Calculated properties

1. AgInSe$_{2}$ [P4/nmm, tetragonal], under biaxial strain of +3% in the (001) plane: PBEsol length of lattice vector a 4.031 Å, unit cell dimension c 11.06 Å, mass per unit volume 7.033 g/cc, mean nearest-neighbor separation 2.722 Å, shortest In nearest-neighbour distance 2.656 Å, distance from indium to the furthest atom in its first coordination sphere 2.855 Å [experiment: unstrained AgInSe2 (chalcopyrite, I-42d): density = 5.81 g/cm³ (X-ray)]
2. Rb$_{2}$FeGe$_{2}$O$_{6}$ [C222$_{1}$, orthorhombic]: PBE+U largest on-site spin moment 3.710 Bohr magnetons
3. ZnGa$_{2}$S$_{4}$ [C2, monoclinic]: PBEsol cell volume per atom 20.6 A^3/atom
4. ordered Mg$_{0.5}$Cd$_{0.5}$SnS$_{2}$ [Cmmm, orthorhombic], under an applied pressure of 8 GPa: r2SCAN distance from tin to the furthest atom in its first coordination sphere 2.705 Å, volume change -9.463 %
5. B19′ NiTi, under biaxial strain of -1.5% in the (010) plane: PBE distance from nickel to the furthest atom in its first coordination sphere 2.883 Å, ε$_{⊥}$ (normal to the (010) plane) 1.669 %
6. CaZnSi$_{2}$O$_{6}$ clinopyroxene, +0.75% shear deformation between [100] and [010]: PBEsol electron band mass 0.40 m₀
7. ordered Mg$_{1.5}$Cd$_{0.5}$CuTe$_{3}$ [Pm, monoclinic]: SevenNet-l3i5 (machine-learned potential) formation energy -0.48 eV per atom
8. Ba$_{2}$TiSnO$_{6}$ [Fm-3m, cubic], biaxially strained by +1.6% in the (001) plane, cell otherwise fixed: PET-OMat-S (machine-learned potential) total energy per atom referenced to zero strain 7.191 meV/atom, ⟨σ$_{∥}$⟩ (tension positive) 4.982 GPa
9. Mn$_{3}$Co$_{3}$Sn$_{2}$ [P4mm, tetragonal]: PET-OMat-S (machine-learned potential) (remark: not the ground state) cell volume per atom 14.0 A^3/atom
10. ordered Ge$_{0.25}$Si$_{0.75}$O$_{2}$ [C2, monoclinic], under biaxial strain of -1.5% in the (001) plane: rigid-ion Morse (force field) total energy per atom referenced to zero strain 0.906 meV/atom, ⟨σ$_{∥}$⟩ (tension positive) -0.721 GPa
11. L12 PdCo$_{3}$: PBEsol DOS near E$_{F}$ (about ±0.2 eV) 1.134 states/eV per atom, Fermi-surface average of v$_{F}$ 3.204 10⁵ m/s, spin polarization P close to the Fermi level -73.52 %, Voigt–Reuss–Hill shear modulus 108.4 GPa, E$_{VRH}$ 279.3 GPa, C11 309.1 GPa
12. HfV$_{3}$Si$_{4}$ [Pmm2, orthorhombic]: r2SCAN DOS near E$_{F}$ (about ±0.2 eV) 0.537 states/eV per atom
13. rock-salt TlBr: r2SCAN cell volume per atom 37.3 A^3/atom [experiment: TlBr (Pm-3m): volume = 31.52 Å³/atom (diffraction)]
14. TaWMoS6, sheet: r2SCAN length of lattice vector a 3.251 Å, b-axis length 16.88 Å, mean nearest-neighbor separation 2.414 Å, distance between the outermost atomic planes 3.108 Å, shortest Ta nearest-neighbour distance 2.440 Å, distance from tantalum to the furthest atom in its first coordination sphere 2.478 Å
15. PbTiO3 [R3m]: PBEsol+U cell volume per atom 12.3 A^3/atom [experiment: PbTiO3 (P4mm): volume = 12.68 Å³/atom (298 K, diffraction)]
16. La$_{2}$Ag$_{4}$ZnGa [R-3m, rhombohedral]: LDA cell volume per atom 20.6 A^3/atom